crystal; space group; case; functional; result; expt.
Co3 La3 Sb4; I-43d; -; GGA-PBE; largest single-site spin moment (m_max) 1.030 μB; -
Cd2 Mn3 O8; C2/m; -1.5% biaxial strain in the (010) plane; DFT-LDA; "largest single-site spin moment (m_max) 2.671 μB; strain energy 4.964 meV atom⁻¹; mean in-plane stress σ∥ (positive = tensile) -4.761 GPa"; -
Ca1 Cs1 F6 V1; Imma; -; PBE+U; largest single-site spin moment (m_max) 1.890 μB; -
Na1 O2 V1; C2/m; on the lattice of NaCrO2; HSE06 hybrid DFT; largest single-site spin moment (m_max) 1.535 μB; unstrained Na1 O2 V1 (C2/m): ordered moment = 0.98 μB (powder, for V)